DFT results

HSE06 run on LiAgIn2Se2S2 (#5) finished: cell volume per atom = 25.5 Å³ per atom
HSE06 run on Ta3NbW2C3 (#156) finished: cell volume per atom = 13.3 Å³ per atom
PBEsol run on Rb3ClI2 (Immm) finished: cell volume per atom = 43.9 Å³ per atom
mBEEF run on ScZrRuIr (#216) finished: cell volume per atom = 16.8 Å³ per atom
HSE06 run on Cs2LiInCl6 (P-3m1), +1.5% uniaxial strain along [1-100] finished: cell volume per atom = 30.4 Å³ per atom [experiment: unstrained Cs2LiInCl6 (R-3m): volume 28.02 Å³/atom (diffraction)]
vdW-DF run on MgTaVO2F8 (#8) finished: cell volume per atom = 15.2 Å³ per atom
rSCAN run on Cs2Se (#225) finished: cell volume per atom = 50.3 Å³ per atom
PET-MAD-S 1.6+D3(BJ) (machine-learned potential) run on Rb2NaAgTiSe4 (#21) finished: cell volume per atom = 30.2 Å³ per atom
r2SCAN+D3(BJ) run on BSe (#166), (0001) in-plane biaxial strain of -2% finished: cell volume per atom = 15.6 Å³ per atom
PBEsol run on BaSr3Ni4Si4 (#107), (100) in-plane biaxial strain of +2.25% finished: cell volume per atom = 24.0 Å³ per atom
HSE06 run on Gd3ScO (#221) (remark: not the ground state) finished: cell volume per atom = 24.7 Å³ per atom
MS2 run on FeCoAl2 (#225) finished: cell volume per atom = 11.4 Å³ per atom